First-principles data

- A15 Zr3Au: LAK largest atomic moment 0.25 μB, magnetisation 0.00 T, size of the spin polarisation at Fermi level 0.00 %, lead of parallel spins over the best other order -18 meV per magnetic atom
- Ga2O3 (R-3m): G0W0@r²SCAN calculated band gap by G0W0 4.90 eV; vs observed: Ga2O3 (beta (monoclinic), C2/m): band gap = 4.7 eV (XPS O 1s energy loss)
- Ca5Cu2Ga2As4S2 (R3m): r²SCAN+rVV10 density 4.26 g/cm³, energy above competing phases 10 meV/atom, cohesive energy 4.21 eV/atom
- Na2Pb2TeSe2 (R3m): r²SCAN+rVV10 net moment 0.00 μB/atom
- AgPt2Se4 (P2/m): r2SCAN meta-GGA net moment 0.00 μB/atom
- SiTeS (P21/c): r²SCAN+D4 density 3.64 g/cm³, energy above competing phases 16 meV/atom
- Sr3AlSb3 (Cmce), zirconium incorporated on the aluminum sublattice (Zr_Al): a hydrogen-like model (on r²SCAN+rVV10's band mass) (remark: a hydrogen-like estimate) Zr's donor level below the conduction-band bottom, by HSE06 0.03 eV, defect's deepest level by HSE06, from the nearer band edge 0.03 eV
- ordered NaSn0.75Ge0.25P (P3m1): r²SCAN+rVV10 net moment 0.00 μB/atom
- Hf2TiTe2 (I4/mmm): r²SCAN+D4 density 8.94 g/cm³, energy above competing phases 10 meV/atom, states at Fermi level 0.38 per eV per atom
- RuOs (P-6m2), face: (0 0 1): r2SCAN meta-GGA mean surface energy of the equilibrium shape 3.42 J/m², share of the equilibrium shape on its main form of face 39 %, flatness of the equilibrium shape 1.09, elongation of the equilibrium shape 1, sphericity of the equilibrium shape 0.95, formation energy of a 5 nm particle 0.361 eV per atom
- Nb2O5 (I-4): the study of doping limits (r²SCAN, against HSE06's band edges) p-type doping limit above the valence-band top 2.10 eV, n-type doping limit below the conduction-band bottom -0.34 eV
- CaRe2O8 (I-4): r2SCAN meta-GGA net moment 0.00 μB/atom